DFT results

tantalum platinum silicide TaPtSi (F4̄3m), on the lattice of TaNiSi by PBEsol => theoretical band gap 0.00 eV
B1 AgCl, -0.75% uniaxial strain along [110] by HSE06@PBE => theoretical band gap 2.31 eV; vs experimental value: unstrained AgCl (face-centred cubic, Fm-3m): band gap 3.3 eV
lutetium fluoride LuF₃ (P3̄m1), -3.6% uniaxial strain along [0001] by GW (G0W0 from PBE) (remark: doubtful) => theoretical band gap 7.08 eV
ordered W₀.₅Mo₀.₅Se₂ (P6̄m2), -1.5% biaxial strain in the (0001) plane by PBE+D3(BJ) => theoretical band gap 0.81 eV; vs experimental value: W0.5Mo0.5Se2 (monolayer, P63/mmc): optical gap 1.65 eV (monolayer, 12 K, photoluminescence)
alpha-Ga₂O₃ (R3̄c) by HSE06@PBE => theoretical band gap 3.97 eV; vs experimental value: band gap 5.1 eV (α, corundum)
indium gallium aluminum phosphide InGa₄AlP₆ (P3m1) by HSE06@PBE => theoretical band gap 1.66 eV
strontium hafnium tin oxide Sr₂HfSnO₆ (Fm3̄m), at 4 GPa by PBE => theoretical band gap 4.05 eV
sodium indium telluride NaInTe₂ (I4/mcm) by PBE => theoretical band gap 0.59 eV
intermetallic FeNiCdZn (Pmm2), +1.2% biaxial strain in the (001) plane by revPBE => theoretical band gap 0.00 eV
Si₅C₃Ge₂ (R3m), +1% biaxial strain in the (0001) plane, other dimensions held by PBEsol => theoretical band gap 0.00 eV
CdSn5S6 (Pm), +0.75% biaxial strain in the (010) plane by LDA => theoretical band gap 0.49 eV
AlInGa2P3As (Pm) by PBEsol => theoretical band gap 0.95 eV